DFT results

Compound	Symmetry	measured	Theory	Volume [Å³ per atom]
Chevrel phase EuMo₆S₈	-	volume 18.62 Å³/atom (112 K, diffraction)	DFT (PBE)	18.8
Rb₂NaRhBr₆	P3̄m1, No. 164	-	r2SCAN+rVV10	31.4
CsCl-type RhBe	-	-	r2SCAN meta-GGA	10.6
Cs2ScGaS4	C2	-	HSE06 hybrid DFT	34.0
MnNiCuSi	F-43m	-	r2SCAN meta-GGA	11.8
Li₄Cr₂TcO₇	P1, No. 1	-	r2SCAN+rVV10	8.6
MnVO₃	P1̄, No. 2	-	r2SCAN+U	10.6
ErPdSb	P6₃mc, No. 186	-	r2SCAN+rVV10	21.8